Calculated properties

CaSi₂B₂O₈ in Pnma, orthorhombic / B3LYP / V/N: 10.8 Å³/atom [measured: volume = 10.46 Å³/atom (diffraction)]
perovskite NaOsO₃ / BEEF-vdW / length of lattice vector a: 5.442 Å / b: 7.655 Å / unit-cell parameter c: 5.383 Å [measured: a = 5.384, b = 7.58, c = 5.328 Å (synchrotron powder XRD, on the paper's own axes)]
alpha-USi₂ / optB86b-vdW / length of lattice vector a: 3.890 Å / unit-cell parameter c: 14.172 Å [measured: a = 3.98 Å (X-ray diffraction)]
Sr₂Si₅N₈ in Pmn2₁, orthorhombic, on the r2SCAN structure / r²SCAN0 / calculated band-gap energy: 5.47 eV [measured: optical gap = 4.4 eV (approximate, reflection spectrum)]
La₃CuGeSe₇ in P6₃, hexagonal, on the r2SCAN+rVV10 structure / HISS / calculated smallest direct gap: 2.56 eV [measured: band gap = 2.0 eV (hexagonal, approximate value)]
Tl₂SnS₃ in C2/m, monoclinic, on the r2SCAN+rVV10 structure / HSE06 with spin-orbit coupling / calculated band-gap energy: 1.16 eV [measured: band gap = 1.44 eV (indirect)]
Be4Si2O7(OH)2 in Cmc21 / BLYP / V/N: 9.5 Å³/atom [measured: volume = 8.94 Å³/atom (diffraction)]
bixbyite In₂O₃ in Ia3̄, cubic / r²SCANh / length of lattice vector a: 10.122 Å [measured: a = 10.1 Å (cubic, 300 K)]
gray As in R3̄m, rhombohedral / r²SCAN+D4 / c33: 23.3 GPa / c44: 36.2 GPa / c66: 44.3 GPa [measured: C33 = 58.7 GPa (trigonal, single crystal, 298 K), C44 = 22.5 GPa (single crystal, ultrasonic pulse echo), C66 = 50 GPa (single crystal, ultrasonic pulse echo)]
Rb₄Ge(P₂S₆)₂ in C2/c, monoclinic / vdW-DF-cx / V/N: 26.9 Å³/atom [measured: volume = 27.35 Å³/atom (293 K, diffraction)]
TbPO₄ in I4₁/amd, tetragonal / HSEsol / ε_∞: 3.07
Ca₁₂Al₁₄O₃₃ in I4̄, tetragonal / revPBE (remark: the highest polar mode's) / Γ-point TO mode frequency: 875 cm-1